First-principles data

formula	space group	system	functional	volume per atom [Å³ per atom]	measured
TaSe2	R-3m, #166	uniaxial strain ∥ [1-100]: +1.6%	vdW-DF2	26.0	unstrained TaSe2 (P63/mmc): volume 21.67 Å³/atom (diffraction)
Hf4Rh4Sb3As	P-43m	-	hybrid DFT (HSE06)	19.7	-
Ni3PtPd3Al	C2/c, #15	-	PET-OMat-S (machine-learned potential)	13.5	-
CaLaAuGa	F-43m, #216	-	optB86b-vdW	25.1	-
FePt3Ni12	P4/mmm	at 2 GPa	DFT-PBEsol	11.3	-
TaFe4Hg	F-43m, #216	-	DFT (r2SCAN)	13.8	-
CrB	Cmcm, #63	-	r2SCAN+rVV10	8.2	volume 8.50 Å³/atom (diffraction)
WMo2Ni2	I4mm, #107	-	DFT (r2SCAN)	13.6	-